Computed values

Compound, Symmetry, Case, Functional, Remark, Result, experimental value
ordered CdTe0.75Se0.25, No. 215, constrained to the Hg4Te3Se lattice, r²SCAN, -, direction-averaged hole mass m_h (harmonic mean) 0.204 m_0, -
K3PCl6, No. 225, -, LDA, -, direction-averaged hole mass m_h (harmonic mean) 1.304 m_0, -
cesium silver tantalum sulfide Cs2AgTaS4, No. 70, +3% uniaxial deformation along [100], GGA-PBEsol, -, "direction-averaged hole mass m_h (harmonic mean) 1.592 m_0; total energy per atom referenced to zero strain 4.818 meV atom⁻¹; σ (uniaxial, tension positive) 1.631 GPa", -
potassium bismuth titanium oxide KBiTi2O6, No. 25, constrained to the KBiHf2O6 lattice, GGA-PBE, doubtful, direction-averaged hole mass m_h (harmonic mean) 2.083 m_0, -
thortveitite-type scandium disilicate, -, -, GGA-PBEsol, doubtful, direction-averaged hole mass m_h (harmonic mean) 3.147 m_0, -
ordered W0.5Mo0.5S2, No. 187, -, optB88-vdW, -, direction-averaged hole mass m_h (harmonic mean) 0.677 m_0, -
wurtzite gallium phosphide, -, +0.5% uniaxial deformation along [1-100], PW91, -, direction-averaged hole mass m_h (harmonic mean) 0.278 m_0, "unstrained GaP (sphalerite, F-43m): hole mass = 0.67 m_e"
ordered W0.25Mo0.75O3, No. 6, "(001) biaxial strain, ε = +1%", LDA, -, direction-averaged hole mass m_h (harmonic mean) 1.717 m_0, -
ordered Sn0.25Ge0.75S, No. 6, -, GGA-PBE, -, direction-averaged hole mass m_h (harmonic mean) 0.442 m_0, -
AlB3N4, No. 6, +5.4% shear deformation between [100] and [010], GFN1-xTB (tight binding), doubtful, direction-averaged hole mass m_h (harmonic mean) 1.306 m_0, -
Zr2HfGeO8, No. 8, constrained to the Zr2TiGeO8 lattice, r²SCAN, doubtful, direction-averaged hole mass m_h (harmonic mean) 5.185 m_0, -
Sr3Si2P4, No. 15, -, LDA, -, direction-averaged hole mass m_h (harmonic mean) 1.586 m_0, -
orthorhombic perovskite magnesium metagermanate, -, -1.5% uniaxial deformation along [001], mBJ, -, direction-averaged hole mass m_h (harmonic mean) 1.605 m_0, -
ordered TlCl0.5Br0.5, No. 123, -, LDA, -, direction-averaged hole mass m_h (harmonic mean) 0.291 m_0; Voigt–Reuss–Hill shear modulus 10.00 GPa; VRH Young's modulus 27.25 GPa; stiffness matrix element C11 47.73 GPa; stiffness matrix element C12 41.27 GPa, -
ordered In0.75Sc0.25N, No. 156, -, GGA-PBEsol, -, direction-averaged hole mass m_h (harmonic mean) 0.312 m_0; Voigt–Reuss–Hill shear modulus 51.11 GPa; VRH Young's modulus 136.6 GPa; stiffness matrix element C11 220.1 GPa; stiffness matrix element C12 114.7 GPa, -
GaInY2N4, P2/m, -, GGA-PBEsol, doubtful, direction-averaged hole mass m_h (harmonic mean) 0.777 m_0, -
SrPbTi2O6, P4/mmm, -3% uniaxial strain along [001], r²SCAN, doubtful, direction-averaged hole mass m_h (harmonic mean) 1.667 m_0, -
MgGeO2, No. 99, pressurized to 3 GPa, optB88-vdW, -, direction-averaged hole mass m_h (harmonic mean) 1.716 m_0, -
germanium diselenide (GeSe2), No. 154, -, PBE+D3(BJ), -, direction-averaged hole mass m_h (harmonic mean) 0.633 m_0, -
magnesium zinc oxide MgZn2O3, No. 44, +1% uniaxial deformation along [010], GGA-PBE, doubtful, direction-averaged hole mass m_h (harmonic mean) 0.657 m_0, -
TlPbI3, Pm-3m, -, SCAN, -, direction-averaged hole mass m_h (harmonic mean) 0.128 m_0, -
HfZrSn2S8, P3m1, -, PBE+D3(BJ), -, direction-averaged hole mass m_h (harmonic mean) 0.829 m_0; Voigt–Reuss–Hill shear modulus 22.95 GPa; VRH Young's modulus 57.10 GPa; stiffness matrix element C11 132.9 GPa; stiffness matrix element C12 30.20 GPa, -
SiO2, Fd-3m, -2.4% uniaxial strain along [001], PBE+D3(BJ), doubtful, direction-averaged hole mass m_h (harmonic mean) 1.311 m_0, -
GaB3N3As, No. 8, pressurized to 3 GPa, rev-vdW-DF2, doubtful: the gap is so narrow that the bands may be inverted, direction-averaged hole mass m_h (harmonic mean) 0.384 m_0, -
alpha-cristobalite-like CO2, P41212, -2.4% biaxial strain in the (001) plane, GGA-PBEsol, -, direction-averaged hole mass m_h (harmonic mean) 1.399 m_0; total energy per atom referenced to zero strain 10.22 meV atom⁻¹; mean in-plane stress (negative in compression) -8.664 GPa, -
wurtzite zinc sulfide, No. 186, -, rSCAN, -, direction-averaged hole mass m_h (harmonic mean) 0.471 m_0, "hole mass = 0.49 m_e (in the basal plane, top)"
ordered Ge0.7Si0.3, No. 160, -, GFN1-xTB (tight binding), doubtful: the gap is so narrow that the bands may be inverted, direction-averaged hole mass m_h (harmonic mean) 0.089 m_0, -
cubic perovskite calcium stannate, No. 221, -, LDA, doubtful, direction-averaged hole mass m_h (harmonic mean) 0.991 m_0, -
RbPbI2Br, No. 123, pressurized to 2 GPa, rVV10, -, direction-averaged hole mass m_h (harmonic mean) 0.111 m_0, -
cesium silver oxide CsAg3O2, No. 164, -, GGA-PBE, -, direction-averaged hole mass m_h (harmonic mean) 0.752 m_0, -
BAl3P2As2, No. 25, -, GGA-PBE, -, direction-averaged hole mass m_h (harmonic mean) 0.286 m_0; Voigt–Reuss–Hill shear modulus 50.60 GPa; VRH Young's modulus 126.6 GPa; Hill-averaged Poisson ratio 0.251; estimated Vickers hardness (empirical correlation) 7.640 GPa, -
ordered Sn0.5Si0.5O2, No. 69, constrained to the GeSiO4 lattice, GGA-PBEsol, doubtful, direction-averaged hole mass m_h (harmonic mean) 1.591 m_0, -